Calculated properties

orthorhombic Hf2Zr3Rh3 (space group No. 71), (100) face, 8.5 Å film | r2SCAN meta-GGA | mean density of states in a window of roughly ±0.2 eV centred on E_F 0.736 states/eV per atom
tetragonal germanium dioxide (GeO2) (space group No. 82), substitutional Sb impurity at the Ge site, 1 in 12 | MS2 | theoretical maximum gap around the Fermi energy 1.870 eV | theoretical energy of the lowest unoccupied state relative to the highest occupied state 0.988 eV [observed: undoped GeO2 (rutile, P42/mnm): band gap 4.68 eV (10 K, optical absorption)]
GaB3N2P2 (space group Cm), neutral Ga-on-P antisite (next to 3 B), 32-atom cell, from the pure elements | rVV10 | defect formation enthalpy ΔH_f 1.32 eV
orthorhombic ZrPtGe (space group No. 62) | r2SCAN meta-GGA | D_calc 11.60 g cm⁻³ | average distance from each atom to its closest neighbor 2.617 Å | unit-cell edge length a 6.694 Å | lattice parameter b 3.988 Å | c lattice constant 7.698 Å | average distance from Pt to its 4 nearest neighbors 2.567 Å [observed: a = 6.658, b = 3.975, c = 7.665 Å (powder XRD, on the paper's own axes)]
Mg2LaSnGe, (100)-oriented slab, about 9 Å thick, with In for the outermost Mg | HSE06 hybrid DFT | theoretical electronic band gap 0.00 eV
monoclinic Ru4IrRh3Co6 (space group No. 6) | PET-OMat-S (machine-learned potential) | VRH shear modulus G 125.7 GPa | Young's modulus E in the Hill approximation 313.7 GPa | largest normal-mode wavenumber at the simulation cell's Brillouin-zone center 256.3 cm-1 | Ru2Rh2Co3–Ru2Ir2Co3 mixing energy (R3m endmembers as reference) -1.730 meV atom⁻¹ | ν (Hill average) 0.248 | aggregate compressional wave velocity V_P 5.691 km/s
monoclinic Mg2AgInS4 (space group No. 8) | DFT (PBEsol) | theoretical maximum gap around the Fermi energy 0.555 eV | theoretical energy of the lowest unoccupied state relative to the highest occupied state 0.555 eV
hexagonal MgLa3AlS7 (space group No. 173), substitutional Cl impurity at the S site (site 3 of 3), 1 in 14 | HSE06 hybrid DFT (remark: doubtful) | total magnetization of the cell 0.250 μB | largest local magnetic moment (spin contribution) 0.042 μB
BaMo2F8 (space group Immm) | HSE06 hybrid DFT (remark: not the ground state) | unit-cell edge length a 4.121 Å | lattice parameter b 8.493 Å | c lattice constant 9.486 Å
W5AlN6 (space group P3m1) | r2SCAN meta-GGA | unit-cell edge length a 2.936 Å | c lattice constant 18.48 Å
Sr2Rh (space group Fm-3m), (110) surface, 10.2 Å film | r2SCAN+D3(BJ) | mean density of states in a window of roughly ±0.2 eV centred on E_F 0.858 states/eV per atom
rhombohedral LiBa3SrB3N6 (space group No. 166) | PET-OMAD-S (machine-learned potential) (remark: doubtful: the cell and its end members may not have kept one structure) | LiSr4B3N6–LiBa4B3N6 mixing energy (Im-3m endmembers as reference) -0.362 meV atom⁻¹
tetragonal RuZn3 (space group No. 139), (100) face, 3.7 Å film | HSE06 hybrid DFT (remark: doubtful: it includes the strain energy of another functional's geometry) | surface energy 1.45 J m⁻²
half-Heusler ZrRuSb, (110) face, 15.5 Å film | HSE06 hybrid DFT (remark: doubtful: it includes the strain energy of another functional's geometry) | surface energy 1.41 J m⁻²
tetragonal MgY2Cu2 (space group No. 127), (100) face, 7.6 Å film | r2SCAN+SOC | surface energy 1.32 J m⁻²
hexagonal BaCaRh6Ge4 (space group No. 191) | SCAN (remark: doubtful: it includes the strain energy of another functional's geometry) | formation energy from the elements -0.79 eV/atom
H2MnSeO5 (space group C2/c), Bi substituting for Mn, 1 in 4 | HSE06 hybrid DFT (remark: not the ground state) | theoretical maximum gap around the Fermi energy 2.110 eV | theoretical energy of the lowest unoccupied state relative to the highest occupied state 2.110 eV | total magnetization of the cell 16 μB | largest local magnetic moment (spin contribution) 4.431 μB
Sr2GaAl7 (space group P-4m2) | r2SCAN meta-GGA | unit-cell edge length a 4.454 Å | c lattice constant 11.14 Å
tetragonal FeRh2S4 (space group No. 141) | HSE06 hybrid DFT (remark: doubtful: it relaxed to a cell whose proportions differ from the given one's by over 8%) | mean density of states in a window of roughly ±0.4 eV centred on E_F 0.213 states/eV per atom
Sr3SiO (space group Pnma) | DFT (PBEsol) (remark: doubtful: the gap is so narrow that the bands may be inverted) | hole conductivity effective mass (directional harmonic mean) 0.149 m_e
triclinic Cd2Hg4Se3S3 (space group No. 1) | Stillinger-Weber (force field) | VRH shear modulus G 25.56 GPa | Young's modulus E in the Hill approximation 67.00 GPa | largest normal-mode wavenumber at the simulation cell's Brillouin-zone center 347.8 cm-1 | CdHg2Se3–CdHg2S3 mixing energy (Cc endmembers as reference) 1.841 meV atom⁻¹ | ν (Hill average) 0.311 | aggregate compressional wave velocity V_P 3.616 km/s
SrScIn, (100)-oriented slab, about 7 Å thick (on the ordered crystal's own axes), with Al for the outermost In | HSEsol | vacuum work function 3.34 eV
tetragonal NaAgC2 (space group No. 123) | PET-OMAD-S (machine-learned potential) | lowest zone-centre optic mode frequency (negative when imaginary) 82.65 cm-1
hexagonal LaHfAu2Ga2 (space group No. 187) | SG4 | mean density of states in a window of roughly ±0.2 eV centred on E_F 0.701 states/eV per atom